Simulation summary

## NbBiS$_{2}$ (#194)
r2SCAN results
enthalpy of formation: -0.95 eV atom⁻¹

## NiSrN (#131)
linear response in r2SCAN results
r2SCAN electron-phonon coupling strength: 0.07

## NiSi2P3 (I-4m2)
r2SCAN results
net spin moment: 0.00 μB per atom

## Co$_{2}$CeLiP$_{2}$ (#164)
r2SCAN results
enthalpy of formation: -0.89 eV atom⁻¹

## beta-B$_{2}$O$_{3}$
PBEsol results
static ε$_{r}$: 6.3
experimental value: B2O3 (amorphous): static permittivity = 3.2 (trace sodium oxide impurity)

## Tc$_{2}$Zr (#227)
PBEsol results
V/N: 16.6 Å³/atom
experimental value: Tc2Zr (P63/mmc): volume = 17.01 Å³/atom (diffraction)

## Sn$_{2}$Na$_{2}$O$_{5}$ (#63), temperature: 300
r2SCAN results
largest principal value of the r2SCAN BTE lattice thermal conductivity tensor at 300 K: 12.26 W/m·K
direction-averaged phonon thermal conductivity of the isotopically pure crystal at 300 K from the Boltzmann transport equation with r2SCAN: 6.28 W/m·K
four-phonon scattering rate of heat-carrying phonons normalized to their total rate at 300 K (Boltzmann equation, r2SCAN functional): 10 %
r2SCAN BTE mean free path Λ$_{50}$ at 50% thermal conductivity accumulation at 300 K: 15.4 nm

## InOF (#70)
r2SCAN+rVV10 results
ρ$_{calc}$: 6.63 g/cm^3
E$_{coh}$ per atom: 4.48 eV atom⁻¹
experimental value: density = 6.6 g/cm³

## Ru$_{2}$CaP$_{2}$ (#139)
r2SCAN results
smallest principal value of the phonon-limited resistivity tensor at 300 K: 16.57 uOhm cm
resistivity anisotropy ρ$_{max}$/ρ$_{min}$: 1.32
ρ$_{ph}$(77 K) from Ziman's formula with r2SCAN: 2.86 uOhm cm
r2SCAN relative temperature coefficient of the electron-phonon resistivity, d(ln ρ)/dT, at 300 K: 0.379 % per K
Drude relaxation time at 300 K (r2SCAN): 14.1 fs
r2SCAN plasma frequency: 4.20 eV

## Ir$_{3}$O$_{8}$ (#10)
vdW-DF3-opt2 results
enthalpy of formation: -0.72 eV atom⁻¹

## HgAu$_{2}$Pd (#123)
r2SCAN results
intrinsic resistivity at 300 K: 6.0 uOhm cm

## BiTlSe$_{2}$ (#166)
HSE06 results
calculated E$_{g}$^dir: 0.60 eV